DFT results

orthorhombic red lead in Pbam, no. 55, (100) facet, 17.0 Å film | HSE06 | electron affinity 4.4 eV
hexagonal strontium telluride in P6$_3$/mmc, no. 194 | HISS+SOC | calculated band gap 2.6 eV [experiment: SrTe (Fm-3m): smallest direct gap 3.6 eV (optical spectroscopy)]
trigonal TiMoSeTe$_3$ in P3m1, no. 156 | r2SCAN+rVV10 | density of states within about 0.4 eV of the Fermi level 0.338 states/eV per atom
SrSbO2Cl in Cmcm, (100) surface, 8.5 Å film | r²SCAN | electron affinity 3.9 eV
Ca$_2$SF$_2$, (11-20) slab, about 10 Å thick (on the ordered crystal's own axes), with Pb for the outermost Ca | r²SCAN | ionization potential 5.2 eV
orthorhombic W$_2$MoVTe$_8$ in Pmm2, no. 25 | PBEsol+DMFT | largest lasting moment of a d shell in the paramagnet 0.648 μB | largest instantaneous moment of a d shell 1.994 μB
C in P6/mmm, sheet, 4 layers | r2SCAN+rVV10 | cleavage energy 0.3 J/m2
La2Au4InGa3 in P-4m2, neutral Au vacancy (site 3 of 3), 30-atom cell | r2SCAN+SOC | density of states within about 0.4 eV of the Fermi level 0.518 states/eV per atom
tetragonal TiNbCN in I4$_1$md, no. 109 | HSE06 | calculated band gap 0.0 eV
hexagonal Ir$_3$Co in P-6m2, no. 187, Co-site Ni, 1 in 9 | r²SCAN | lattice constant a 2.699 Å | lattice constant c 8.591 Å | mean distance from the doped site to its 12 nearest neighbours 2.642 Å | change in volume per atom 0.003 %
rhombohedral SrY$_2$Al$_9$ in R-3m, no. 166, Sr-site K, 1 in 4 | r²SCAN | lattice constant a 5.654 Å | lattice constant c 26.32 Å | mean distance from the doped site to its 20 nearest neighbours 3.521 Å | change in volume per atom 0.101 %
D024 TiPt3 in P63/mmc, Bi substituting for Ti (site 2 of 2), 1 in 12 | r²SCAN | substitution energy 4.0 eV
lakargiite (calcium zirconate), (001) facet, 11.1 Å film | LDA (remark: doubtful: it includes the strain energy of another functional's geometry) | surface energy 1.4 J/m2
rhombohedral Hf$_3$ZrSe$_6$ in R-3, no. 148 | PET-MAD-S 1.6 (machine-learned potential) | elastic constant C44 55.63 GPa | highest zone-centre vibration of the computed cell 226.5 cm⁻¹ | energy of mixing from Hf2Se3 and Zr2Se3 in the R-3 structure 1.565 meV/atom | Poisson's ratio (Hill average) 0.228 | longitudinal speed of sound in a polycrystal 4.104 km/s | transverse speed of sound in a polycrystal 2.436 km/s
Ga6NP2As3 in Pm, In substituting for Ga (site 6 of 6), 1 in 12 | LDA | substitution energy 0.8 eV
MoPt2Si3 in Pmc21, Sn substituting for Si (next to 1 Mo, 5 Pt and 2 Si), 1 in 12 | rev-vdW-DF2 (remark: doubtful: it includes the strain energy of another functional's geometry) | substitution energy 1.4 eV
tetragonal SrMnNiGe$_2$ in I-4m2, no. 119, (100) facet, 6.2 Å film | HSE06 | calculated band gap 0.0 eV
AlB2P2As in I-4m2 | HSE06 (remark: doubtful) | electron effective mass 0.38 m_e
tetragonal B$_2$AsP in P-4m2, no. 115 | QSGW | median energy of the optical transitions 6.838 eV
trigonal HfTaSnS$_6$ in P3m1, no. 156 | r2SCAN+rVV10 | density of states within about 0.4 eV of the Fermi level 0.229 states/eV per atom
Mg5Sb in Cmmm, (100) surface, 8.9 Å film | r2SCAN+D3(BJ) (remark: doubtful: the k-mesh, or the interpolation on it, may be too coarse) | density of states within about 0.2 eV of the Fermi level 0.388 states/eV per atom
orthorhombic ScInZnSe$_3$ in Cmcm, no. 63, (110) facet, 7.5 Å film | PBEsol | surface energy 0.5 J/m2
tetragonal Pd$_2$InAl in P4/mmm, no. 123 | HSE06 | density of states within about 0.2 eV of the Fermi level 0.255 states/eV per atom
TaBSe in R-3m, sheet, 2 layers | rVV10 (remark: doubtful) | work function 4.8 eV